{"compound": "Cr(OH)2", "space_group": "I4122", "method": "DFT-HSE06", "calculated band-gap energy [eV]": 3.31}
{"compound": "AsLaO6Pt", "space_group": "P312", "method": "DFT-r2SCAN", "modulus of elasticity in shear [GPa]": 59, "E [GPa]": 157}
{"compound": "potassium chromium hydride (K3CrH5)", "space_group": "P4/mmm", "method": "DFT-r2SCAN", "maximum magnetic moment on an individual atom [μ_B]": 2.57, "volume magnetization μ_0M [T]": 0.00, "energy change from FM to the most stable non-FM ordering [meV per magnetic atom]": -15.7}
{"compound": "KScO2", "space_group": "Fd-3m", "method": "DFT-r2SCAN", "calculated band-gap energy [eV]": 3.28}
{"compound": "Li2LuAlO4", "space_group": "I-42m", "method": "the learned potential PET-MAD, at its own relaxed structure and not DFT's", "equilibrium volume predicted by a machine-learned interatomic potential [Å3/atom]": 10.15, "MLFF-predicted E_form after MLFF relaxation [eV atom⁻¹]": -2.992, "ML-potential decomposition energy (negative if stable, all structures relaxed with the same potential) [meV per atom]": 92}
{"compound": "cobalt hydride (Co5H)", "space_group": "I4/m", "method": "DFT-r2SCAN", "mean atomic volume [Å3/atom]": 9.4}
{"compound": "strontium copper arsenide (SrCu2As2)", "space_group": "I4/mmm", "method": "DFT-PBE", "mean atomic volume [Å3/atom]": 19.4}
{"compound": "LiGa2SbO6", "space_group": "P1", "method": "r²SCAN+U", "mass density [g/cc]": 5.51, "decomposition energy ΔE_d (compound minus competing phases) [meV per atom]": 68}
{"compound": "potassium oxide (KO)", "space_group": "Cmce", "method": "DFT-PBE", "E_form [eV atom⁻¹]": -1.05, "observed": "formation enthalpy -495.8 kJ/mol for K2O2, or -1.285 eV/atom (298 K)"}
{"compound": "wolframite-type MnMoO4", "space_group": "P2/c", "method": "DFT-PBE", "E_form [eV atom⁻¹]": -1.84, "observed": "MnMoO4 (C2/m): formation enthalpy -1192 kJ/mol (298 K)"}
{"compound": "ClH3KO4P", "space_group": "P63mc", "method": "r²SCAN+rVV10", "E_form [eV atom⁻¹]": -1.73}
{"compound": "NaLuP2S6", "space_group": "P-1", "method": "DFT-r2SCAN", "mean atomic volume [Å3/atom]": 22.3, "observed": "volume 21.83 Å³/atom (298 K, diffraction)"}
{"compound": "FFeO", "space_group": "P1", "method": "r²SCAN+U", "E_form [eV atom⁻¹]": -2.09}
{"compound": "Na2AuO2", "space_group": "Ibam", "method": "HSE06+D3", "E_form [eV atom⁻¹]": -0.78}
{"compound": "Ba2O6SrTe", "space_group": "C2/m", "method": "DFT-HSE06", "calculated direct gap E_g^dir [eV]": 5.35}
{"compound": "potassium niobium arsenide (KNbAs2)", "space_group": "I-42d", "method": "DFT-PBE", "mean atomic volume [Å3/atom]": 35.1}